First-principles data

La5Al3 in I4/mcm | r2SCAN | volume: 30.4 Å³ per atom
Al5 Pd1 Ru4 in P4/mmm | r2SCAN | volume: 13.4 Å³ per atom
Ga3 Ge2 Pt1 Sr3 in P-62m | r2SCAN | volume: 22.8 Å³ per atom
Ca2 Pd4 Sn3 in Cmce | r2SCAN | volume: 20.7 Å³ per atom
Al6 Ti1 V1 in P4/mmm | r2SCAN | volume: 15.2 Å³ per atom
Ge1 In1 O6 Ta1 in P-31c | r2SCAN | volume: 11.4 Å³ per atom
B2 Ga1 Ti2 in Cmmm | r2SCAN | volume: 11.2 Å³ per atom
Cu2 Ru1 Sc4 in R-3m | r2SCAN | volume: 18.7 Å³ per atom
CsHPO3F (caesium hydrogen monofluorophosphate) in P-1 | r2SCAN | volume: 16.3 Å³ per atom
Cu1 Pd2 Pt9 in P4/mmm | r2SCAN | volume: 14.9 Å³ per atom
Cd1 Hf1 Na2 O4 in P2/m | r2SCAN | volume: 12.6 Å³ per atom
Ag4 Au1 O4 in I4/m | r2SCAN | volume: 13.7 Å³ per atom
Cr2B (dichromium boride) in Pnma | r2SCAN | volume: 9.5 Å³ per atom; vs expt.: Cr2B (I4/mcm): volume = 9.67 Å³/atom (diffraction)
Ca2 Se3 Yb1 in P-3m1 | r²SCAN+rVV10 | volume: 25.3 Å³ per atom
Y2ScInO in P4/mmm | r2SCAN | volume: 20.4 Å³ per atom
Mo6 Sn1 Te6 in C2/m | r²SCAN+rVV10 | volume: 26.3 Å³ per atom